At the Boltzmann equation in r2SCAN+rVV10 level, CdIn4P4S in R3m (temperature: 300, grain: 20) shows an average κ<sub>L</sub> at room temperature (BTE, r2SCAN) of 20.25 W/m-K, a lattice thermal conductivity along the least conductive direction at room temperature (BTE, r2SCAN) of 15.76 W/m-K, a κ<sub>L</sub>,max/κ<sub>L</sub>,min at room temperature (r2SCAN, BTE) of 1.43, a mean phonon Γ/ω at room temperature (r2SCAN BTE) of 0.44 %, a fraction of the phonon thermal conductivity carried by interband tunneling at room temperature (r2SCAN BTE) of 0.41 % and a direction-averaged lattice thermal conductivity κ<sub>L</sub> for 20 nm grains at room temperature from dispersion-corrected r2SCAN of 3.387 W/m-K.
According to Boltzmann equation in r2SCAN+rVV10, ordered Cd<sub>0.2</sub>Zn<sub>0.8</sub>Te in I-4 (temperature: 300) has an average κ<sub>L</sub> at room temperature (BTE, r2SCAN) of 8.12 W/m-K, a lattice thermal conductivity along the least conductive direction at room temperature (BTE, r2SCAN) of 7.72 W/m-K, a κ<sub>L</sub>,max/κ<sub>L</sub>,min at room temperature (r2SCAN, BTE) of 1.08 and a mean fractional phonon linewidth ⟨Γ/ω⟩ at room temperature from vdW-corrected r²SCAN of 1.1 %.
According to Boltzmann equation in r2SCAN, Mg<sub>2</sub>GaSbO<sub>6</sub> in R3 (temperature: 300) has an average κ<sub>L</sub> at room temperature (BTE, r2SCAN) of 10.97 W/m-K, a minimum over directions of the r2SCAN lattice thermal conductivity (LTC) at room temperature of 10.32 W/m-K, a κ<sub>L</sub>,max/κ<sub>L</sub>,min at room temperature (r2SCAN, BTE) of 1.09, a mean phonon Γ/ω at room temperature (r2SCAN BTE) of 1.41 % and a fraction of the phonon thermal conductivity carried by interband tunneling at room temperature (r2SCAN BTE) of 2.93 %.
According to Boltzmann equation in r2SCAN, Ho<sub>2</sub>C<sub>2</sub>Te in C2/c (temperature: 300, grain: 1) (remark: without scattering by electrons; metallic, and in good metals electrons carry most of the heat; the lattice part leaves out scattering by electrons, so may be too high) has an average κ<sub>L</sub> at room temperature (BTE, r2SCAN) of 2.21 W/m-K, a lattice thermal conductivity along the least conductive direction at room temperature (BTE, r2SCAN) of 1.80 W/m-K, a κ<sub>L</sub>,max/κ<sub>L</sub>,min at room temperature (r2SCAN, BTE) of 1.53 and an orientationally averaged lattice thermal conductivity κ<sub>lat</sub> for 1 nm grains at room temperature from the Boltzmann transport equation with r2SCAN of 0.443 W/m-K.
At the Boltzmann equation in r2SCAN level, ordered Ga<sub>1.5</sub>Al<sub>0.5</sub>O<sub>3</sub> in P-1 (temperature: 300, grain: 3) shows an average κ<sub>L</sub> at room temperature (BTE, r2SCAN) of 15.74 W/m-K, a lattice thermal conductivity along the least conductive direction at room temperature (BTE, r2SCAN) of 13.25 W/m-K, a κ<sub>L</sub>,max/κ<sub>L</sub>,min at room temperature (r2SCAN, BTE) of 1.32, a mean phonon Γ/ω at room temperature (r2SCAN BTE) of 1.10 %, a fraction of the phonon thermal conductivity carried by interband tunneling at room temperature (r2SCAN BTE) of 3.00 % and an orientationally averaged lattice thermal conductivity κ<sub>lat</sub> for 3 nm grains at room temperature from the Boltzmann transport equation with r2SCAN of 1.91 W/m-K.
At the Boltzmann equation in r2SCAN+rVV10 level, Cu<sub>2</sub>CdSiTeSe<sub>3</sub> in Cm (temperature: 300, grain: 1) shows an average κ<sub>L</sub> at room temperature (BTE, r2SCAN) of 3.26 W/m-K, a lattice thermal conductivity along the least conductive direction at room temperature (BTE, r2SCAN) of 2.94 W/m-K, a κ<sub>L</sub>,max/κ<sub>L</sub>,min at room temperature (r2SCAN, BTE) of 1.18, a mean phonon Γ/ω at room temperature (r2SCAN BTE) of 3.17 %, a fraction of the phonon thermal conductivity carried by interband tunneling at room temperature (r2SCAN BTE) of 3.24 % and an orientationally averaged lattice thermal conductivity κ<sub>lat</sub> for 1 nm grains at room temperature from the Boltzmann transport equation with r2SCAN of 0.306 W/m-K.
At the Boltzmann equation in r2SCAN level, BeAl<sub>2</sub>SiN<sub>4</sub> in Pmn2<sub>1</sub> (temperature: 300) shows an average κ<sub>L</sub> at room temperature (BTE, r2SCAN) of 91.37 W/m-K, a minimum over directions of the r2SCAN lattice thermal conductivity (LTC) at room temperature of 80.8 W/m-K, a κ<sub>L</sub>,max/κ<sub>L</sub>,min at room temperature (r2SCAN, BTE) of 1.21, a mean phonon Γ/ω at room temperature (r2SCAN BTE) of 0.27 % and a fraction of the phonon thermal conductivity carried by interband tunneling at room temperature (r2SCAN BTE) of 0.24 %.
At the Boltzmann equation in r2SCAN level, CuGeAsSe in Pmn2<sub>1</sub> (temperature: 300) (remark: without scattering by electrons) shows an average κ<sub>L</sub> at room temperature (BTE, r2SCAN) of 9.78 W/m-K, a lattice thermal conductivity along the least conductive direction at room temperature (BTE, r2SCAN) of 8.83 W/m-K and a κ<sub>L</sub>,max/κ<sub>L</sub>,min at room temperature (r2SCAN, BTE) of 1.29.
At the Boltzmann equation in r2SCAN level, BaSe<sub>2</sub>S in P2<sub>1</sub> (temperature: 300) shows an average κ<sub>L</sub> at room temperature (BTE, r2SCAN) of 1.28 W/m-K, a lattice thermal conductivity along the least conductive direction at room temperature (BTE, r2SCAN) of 1.21 W/m-K, a κ<sub>L</sub>,max/κ<sub>L</sub>,min at room temperature (r2SCAN, BTE) of 1.09, a mean phonon Γ/ω at room temperature (r2SCAN BTE) of 3.36 % and a fraction of the phonon thermal conductivity carried by interband tunneling at room temperature (r2SCAN BTE) of 7.18 %.
At the Boltzmann equation in r2SCAN level, orthorhombic CrVO<sub>4</sub> (temperature: 300) (remark: without scattering by spins) shows an average κ<sub>L</sub> at room temperature (BTE, r2SCAN) of 27.62 W/m-K, a minimum over directions of the r2SCAN lattice thermal conductivity (LTC) at room temperature of 26.09 W/m-K and a maximum-to-minimum directional phonon thermal conductivity ratio at room temperature from the r²SCAN functional of 1.1.
At the Boltzmann equation in r2SCAN+D4 level, Bi<sub>2</sub>SbTe<sub>3</sub> in P-3m1 (remark: without scattering by electrons; metallic, and in good metals electrons carry most of the heat; the lattice part leaves out scattering by electrons, so may be too high) shows an average κ<sub>L</sub> at room temperature (BTE, r2SCAN) of 1.54 W/m-K, a lattice thermal conductivity along the least conductive direction at room temperature (dispersion-corrected r2SCAN) of 0.364 W/m-K and a κ<sub>L</sub>,max/κ<sub>L</sub>,min at room temperature (r2SCAN, BTE) of 5.83.
According to Boltzmann equation in r2SCAN, ZnIn<sub>2</sub>SnP<sub>4</sub> in I-4 (temperature: 300) has an average κ<sub>L</sub> at room temperature (BTE, r2SCAN) of 39.75 W/m-K, a lattice thermal conductivity along the least conductive direction at room temperature (BTE, r2SCAN) of 38.22 W/m-K, a κ<sub>L</sub>,max/κ<sub>L</sub>,min at room temperature (r2SCAN, BTE) of 1.06, a mean phonon Γ/ω at room temperature (r2SCAN BTE) of 0.33 % and a fraction of the phonon thermal conductivity carried by interband tunneling at room temperature (r2SCAN BTE) of 0.14 %.
According to Boltzmann equation in r2SCAN, HfMoC<sub>2</sub> in P6<sub>3</sub>/mmc (temperature: 300, grain: 20) (remark: without scattering by electrons; metallic, and in good metals electrons carry most of the heat; the lattice part leaves out scattering by electrons, so may be too high) has an average κ<sub>L</sub> at room temperature (BTE, r2SCAN) of 66.88 W/m-K, a lattice thermal conductivity along the least conductive direction at room temperature (BTE, r2SCAN) of 34.57 W/m-K, a κ<sub>L</sub>,max/κ<sub>L</sub>,min at room temperature (r2SCAN, BTE) of 2.40 and a mean phonon thermal conductivity κ<sub>ph</sub> at room temperature and 20 nm grain size calculated with the r2SCAN functional of 10.54 W/m-K.
According to Boltzmann equation in r2SCAN, AlNbO<sub>4</sub> in P2/c (temperature: 300) has an average κ<sub>L</sub> at room temperature (BTE, r2SCAN) of 10.13 W/m-K, a minimum over directions of the r2SCAN lattice thermal conductivity (LTC) at room temperature of 6.80 W/m-K, a κ<sub>L</sub>,max/κ<sub>L</sub>,min at room temperature (r2SCAN, BTE) of 1.88, a mean phonon Γ/ω at room temperature (r2SCAN BTE) of 1.57 % and a fraction of the phonon thermal conductivity carried by interband tunneling at room temperature (r2SCAN BTE) of 5.23 %. Measurements on AlNbO4 (C2/m) find a thermal conductivity of 2 W/(m K) (polycrystal, 90.6% dense, 298 K, laser flash with DSC heat capacity).
At the Boltzmann equation in r2SCAN+rVV10 level, kesterite Cu<sub>2</sub>BeSnS<sub>4</sub> (temperature: 300) shows an average κ<sub>L</sub> at room temperature (BTE, r2SCAN) of 7.62 W/m-K, a lattice thermal conductivity along the least conductive direction at room temperature (BTE, r2SCAN) of 7.46 W/m-K, a κ<sub>L</sub>,max/κ<sub>L</sub>,min at room temperature (r2SCAN, BTE) of 1.03 and a mean fractional phonon linewidth ⟨Γ/ω⟩ at room temperature from vdW-corrected r²SCAN of 2.2 %.
At the Boltzmann equation in r2SCAN level, ordered Ga<sub>0.5</sub>Al<sub>0.5</sub>Sb in I-42d (temperature: 300) shows an average κ<sub>L</sub> at room temperature (BTE, r2SCAN) of 42.77 W/m-K, a lattice thermal conductivity along the least conductive direction at room temperature (BTE, r2SCAN) of 40.56 W/m-K, a κ<sub>L</sub>,max/κ<sub>L</sub>,min at room temperature (r2SCAN, BTE) of 1.08, a mean phonon Γ/ω at room temperature (r2SCAN BTE) of 0.42 % and a fraction of the phonon thermal conductivity carried by interband tunneling at room temperature (r2SCAN BTE) of 0.37 %.
At the Boltzmann equation in r2SCAN level, Sc<sub>2</sub>SeS<sub>2</sub> in Immm shows an average κ<sub>L</sub> at room temperature (BTE, r2SCAN) of 9.84 W/m-K, a lattice thermal conductivity along the least conductive direction at room temperature (BTE, r2SCAN) of 7.31 W/m-K, a κ<sub>L</sub>,max/κ<sub>L</sub>,min at room temperature (r2SCAN, BTE) of 1.71, a mean phonon Γ/ω at room temperature (r2SCAN BTE) of 1.40 % and a fraction of the phonon thermal conductivity carried by interband tunneling at room temperature (r2SCAN BTE) of 1.48 %.
At the Boltzmann equation in r2SCAN+rVV10 level, CsCuZrS<sub>3</sub> in Cmcm (temperature: 300) shows an average κ<sub>L</sub> at room temperature (BTE, r2SCAN) of 3.11 W/m-K, a lattice thermal conductivity along the least conductive direction at room temperature (BTE, r2SCAN) of 1.15 W/m-K, a κ<sub>L</sub>,max/κ<sub>L</sub>,min at room temperature (r2SCAN, BTE) of 4.15, a mean fractional phonon linewidth ⟨Γ/ω⟩ at room temperature from vdW-corrected r²SCAN of 2.6 % and a relative coherence contribution to the lattice thermal conductivity at room temperature (dispersion-corrected r2SCAN) of 5.84 %.
According to Boltzmann equation in r2SCAN+rVV10, CsHoTe2 in R-3m (temperature: 300) has an average κ<sub>L</sub> at room temperature (BTE, r2SCAN) of 2.17 W/m-K, a lattice thermal conductivity along the least conductive direction at room temperature (dispersion-corrected r2SCAN) of 1.93 W/m-K, a κ<sub>L</sub>,max/κ<sub>L</sub>,min (r2SCAN+vdW, 300 K) of 1.19, a mean fractional phonon linewidth ⟨Γ/ω⟩ at room temperature from vdW-corrected r²SCAN of 1.5 % and a fraction of the phonon thermal conductivity carried by interband tunneling at room temperature (r2SCAN BTE) of 3.00 %.
According to Boltzmann equation in r2SCAN, Na<sub>4</sub>CuO<sub>3</sub> in Cc (temperature: 300) (remark: without scattering by spins) has an average κ<sub>L</sub> at room temperature (BTE, r2SCAN) of 1.15 W/m-K, a lattice thermal conductivity along the least conductive direction at room temperature (BTE, r2SCAN) of 1.05 W/m-K and a κ<sub>L</sub>,max/κ<sub>L</sub>,min at room temperature (r2SCAN, BTE) of 1.18.
According to Boltzmann equation in r2SCAN, Na<sub>2</sub>ZnGeO<sub>4</sub> in P2/m (temperature: 300, grain: 20) has an average κ<sub>L</sub> at room temperature (BTE, r2SCAN) of 6.54 W/m-K, a lattice thermal conductivity along the least conductive direction at room temperature (BTE, r2SCAN) of 4.79 W/m-K, a κ<sub>L</sub>,max/κ<sub>L</sub>,min at room temperature (r2SCAN, BTE) of 1.72, a mean phonon Γ/ω at room temperature (r2SCAN BTE) of 3.06 %, a fraction of the phonon thermal conductivity carried by interband tunneling at room temperature (r2SCAN BTE) of 6.55 % and a mean phonon thermal conductivity κ<sub>ph</sub> at room temperature and 20 nm grain size calculated with the r2SCAN functional of 3.58 W/m-K.
According to Boltzmann equation in r2SCAN, wurtzite-stannite Cu2HgGeS4 in Pmn21 (temperature: 300) has an average κ<sub>L</sub> at room temperature (BTE, r2SCAN) of 1.66 W/m-K, a lattice thermal conductivity along the least conductive direction at room temperature (BTE, r2SCAN) of 1.48 W/m-K, a κ<sub>L</sub>,max/κ<sub>L</sub>,min at room temperature (r2SCAN, BTE) of 1.32, a mean phonon Γ/ω at room temperature (r2SCAN BTE) of 3.30 % and a fraction of the phonon thermal conductivity carried by interband tunneling at room temperature (r2SCAN BTE) of 8.00 %.
At the Boltzmann equation in r2SCAN+rVV10 level, ZrSnSe<sub>4</sub> in P2/m (temperature: 300) (remark: without scattering by electrons) shows an average κ<sub>L</sub> at room temperature (BTE, r2SCAN) of 2.20 W/m-K, a lattice thermal conductivity along the least conductive direction at room temperature (dispersion-corrected r2SCAN) of 0.79 W/m-K and a κ<sub>L</sub>,max/κ<sub>L</sub>,min at room temperature (r2SCAN, BTE) of 4.76.
According to Boltzmann equation in r2SCAN+rVV10, ordered Mg<sub>0.5</sub>Hg<sub>0.5</sub>Te in I-42d (temperature: 300) has an average κ<sub>L</sub> at room temperature (BTE, r2SCAN) of 0.67 W/m-K, a lattice thermal conductivity along the least conductive direction at room temperature (dispersion-corrected r2SCAN) of 0.664 W/m-K, a κ<sub>L</sub>,max/κ<sub>L</sub>,min at room temperature (r2SCAN, BTE) of 1.03, a mean phonon Γ/ω at room temperature (r2SCAN BTE) of 5.00 % and a fraction of the phonon thermal conductivity carried by interband tunneling at room temperature (r2SCAN BTE) of 12.76 %.